Within DFT (r2SCAN), low-temperature argyrodite Cu8GeS6 is found to have a shear modulus of elasticity of 24 GPa and a modulus of elasticity of 65 GPa.
Within DFT (r2SCAN), Ca3BN3 in P4/mmm is found to have a shear modulus of elasticity of 31 GPa and a modulus of elasticity of 82 GPa.
Sc3Ni2Zn3 in Cmcm, No. 63 was studied in DFT (r2SCAN), where its shear modulus of elasticity equals 20 GPa and its modulus of elasticity equals 55 GPa.
CaMnF6 in R-3 was studied in r2SCAN+U, where its shear modulus of elasticity equals 18 GPa and its modulus of elasticity equals 38 GPa.
When MgB2 (P6/mmm) is measured, the shear modulus is 115.3 GPa (ceramic, resonant ultrasound spectroscopy) and the Young's modulus is 272.5 GPa (ceramic, resonant ultrasound spectroscopy). Within r2SCAN+rVV10, AlB2-type MgB2 in P6/mmm is found to have a shear modulus of elasticity of 129 GPa and a modulus of elasticity of 303 GPa.
Within DFT (r2SCAN), MnCo6Si in Amm2, No. 38 is found to have a shear modulus of elasticity of 102 GPa and a modulus of elasticity of 261 GPa.
BaCd in Pm-3m, No. 221 was studied in r2SCAN+rVV10, where its shear modulus of elasticity equals 14 GPa and its modulus of elasticity equals 36 GPa.
Within DFT (r2SCAN), CaAu4Al2 in I4/mmm, No. 139 is found to have a shear modulus of elasticity of 30 GPa and a modulus of elasticity of 82 GPa.
ScInS3 in R3c, No. 161 was studied in DFT (r2SCAN), where its shear modulus of elasticity equals 33 GPa and its modulus of elasticity equals 87 GPa.
Sb4Te3Se3 in P21/m was studied in r2SCAN+rVV10, where its shear modulus of elasticity equals 11 GPa and its modulus of elasticity equals 29 GPa.
Within DFT (r2SCAN), TbNi2Ir3 in P6/mmm, No. 191 is found to have a shear modulus of elasticity of 99 GPa and a modulus of elasticity of 260 GPa.
Y3InC in Pm-3m was studied in DFT (r2SCAN), where its shear modulus of elasticity equals 70 GPa and its modulus of elasticity equals 164 GPa.
MgCdTeSe in R3m was studied in DFT (r2SCAN), where its shear modulus of elasticity equals 15 GPa and its modulus of elasticity equals 41 GPa.
Within DFT (r2SCAN), Ba2CuGeSi2 in Fmmm, No. 69 is found to have a shear modulus of elasticity of 42 GPa and a modulus of elasticity of 102 GPa.
Within DFT (r2SCAN), lanthanum diphosphide (LaP2) in Cc, No. 9 is found to have a shear modulus of elasticity of 43 GPa and a modulus of elasticity of 106 GPa.
Within r2SCAN+U+rVV10, Ca2V3O8 in C2/m, No. 12 is found to have a shear modulus of elasticity of 58 GPa and a modulus of elasticity of 152 GPa.